First-principles data

We ran DD-RSH-CAM with spin-orbit coupling on Cs$_{2}$(NO$_{2}$)Cl (Pmm2) and found that its calculated excess of the smallest direct bandgap over the fundamental bandgap at the DD-RSH-CAM level is 0.00 eV. When Cs2AlBS4 (P-1) is calculated with r²SCAN, the atomic volume is 32.4 Å³ per atom. When Bi2SeS2 (R-3m) is calculated with r2SCAN, of the electrons alone, the Δn is 0.994 and the index of refraction (n) is 3.552. When PrBiO$_{3}$ (Pnma) is calculated with r²SCAN, the clamped-ion dielectric permittivity ε(∞) is 4.91, the lowest zone-center optical phonon frequency is 52 1/cm, the maximum zone-center phonon frequency with LO-TO splitting is 609 1/cm and the average frequency ω$_{avg}$ of the polar lattice vibrations is 100 1/cm. In experiments on InS (Pnnm), the volume is 23.29 Å³/atom (diffraction). When InS (Fm-3m) is calculated with r²SCAN, the atomic volume is 22.4 Å³ per atom. We ran r2SCAN+rVV10 with independent particles and HSE06's gap, where absorption reaches 1 per μm on BaBeS$_{2}$ (I$\bar{4}$m2) and found that its optical absorption edge taken at α = 1 μm⁻¹ is 2.32 eV. We ran r²SCAN on Hg2AgAsBr2 (Pna2_1) and found that its atomic volume is 29.8 Å³ per atom. When Zr$_{3}$Ta$_{2}$Ir$_{3}$S (P6$_{3}$/mcm) is calculated with a learned potential, quasi-harmonic to first order, on a structure that the potential relaxed and DFT didn't, the thermal expansion coefficient along the c axis at 300 K from a machine-learned potential is 9.2 ppm/K. When Na$_{2}$PtP (Cmcm) is calculated with r2SCAN+rVV10, for the best-conducting or the mean polarisation, the ħω_p of the lowest plasmon (most conductive polarisation or polarisation average) is 11.60 eV. We ran r2SCAN, from the Fermi surface on Sc4Sn2Ge (I-42d) and found that its average plasma frequency is 0.83 eV. When tellurium pentoxide (P2$_{1}$) is calculated with HSE, the calculated electronic band gap is 3.17 eV. In the lab, ZnCl2 (α, I-42d) shows a refractive index of 1.713 (at 589 nm, higher of two principal indices). When zinc dichloride (Pna2$_{1}$) is calculated with r2SCAN, of the electrons alone, at long wavelengths, the Δn is 0.022 and the index of refraction (n) is 1.727.